Calculated properties

Task: estimate the r2SCAN result for Ti3Mn2Rh (space group No. 123).
Answer: formation energy -0.42 eV/atom

Q: What does r²SCANh give for CuBe2GaTe4 (space group No. 121)?
A: The formation energy is -0.43 eV/atom.

Task: estimate the r²SCAN+rVV10 result for InSb3Te6 (space group No. 11).
Answer: formation energy -0.13 eV/atom

Experimentally, CaFe2O4 (Pnma) has a formation enthalpy of -363.37 kcal/mol (298 K).
Task: estimate the r2SCAN result for calcium ferrite (CaFe2O4).
Answer: formation energy -2.14 eV/atom

Task: estimate the r2SCAN result for Sc3Se3S (space group Cm).
Answer: formation energy -2.03 eV/atom

Q: What does r2SCAN give for Sr4Os6O19 (space group No. 197)?
A: The formation energy is -1.81 eV/atom.

Q: What does r2SCAN give for HoMn2Al2C (space group No. 123)?
A: The formation energy is -0.29 eV/atom.

Q: What does r2SCAN give for YNi4In6 (space group P-6m2)?
A: The formation energy is -0.24 eV/atom.

Q: What does r2SCAN give for Te2Se (space group No. 186)?
A: The formation energy is 0.05 eV/atom.

Q: What does r2SCAN give for CaPdAu2 (space group P4/mmm) (no spin)?
A: The formation energy is -0.62 eV/atom.

Experimentally, LaCoO3 (R-3c) has a formation enthalpy of -1232 kJ/mol (powder, 298.15 K, acid solution calorimetry).
Task: estimate the r2SCAN result for LaCoO3 (space group R-3c).
Answer: formation energy -2.54 eV/atom

Task: estimate the r2SCAN result for Y4Ni13C4 (space group No. 65).
Answer: formation energy -0.33 eV/atom

In experiments on Zr2Al3 (Fdd2), the formation enthalpy is -298 kJ/mol, or -0.6177 eV/atom (orthorhombic Al3Zr2 type (oF40), 298 K, solution calorimetry in liquid Al).
Task: estimate the r2SCAN result for Zr2Al3 (space group No. 43).
Answer: formation energy -0.57 eV/atom

Q: What does r2SCAN give for Ge(TeO3)2 (space group No. 14)?
A: The formation energy is -1.32 eV/atom.

Task: estimate the r²SCAN+D4 result for MoSeS (space group No. 164).
Answer: formation energy -0.86 eV/atom

Q: What does r2SCAN give for YGaTeO6 (space group No. 163)?
A: The formation energy is -2.26 eV/atom.

Q: What does r²SCAN+U give for distorted trirutile CrTa2O6?
A: The formation energy is -2.91 eV/atom.

Q: What does r2SCAN give for Pd6Ag3Sb (space group No. 12)?
A: The formation energy is -0.21 eV/atom.

Task: estimate the HSE06+D3 result for (CH3NH3)2CdBr4 (space group No. 64).
Answer: formation energy -0.51 eV/atom

Task: estimate the r²SCAN+rVV10 result for ScSbO4 (space group Cmmm).
Answer: formation energy -2.62 eV/atom

Task: estimate the LDA result for V4AlSn (space group No. 65).
Answer: formation energy -0.17 eV/atom

Q: What does rev-vdW-DF2 give for Bi2OS2 (space group No. 129)?
A: The formation energy is -0.75 eV/atom.

Q: What does r2SCAN give for Li4NiAl4Si4 (space group No. 215)?
A: The formation energy is -0.19 eV/atom.

Q: What does r²SCAN+rVV10 give for In3Se2S2 (space group Cm)?
A: The formation energy is -0.65 eV/atom.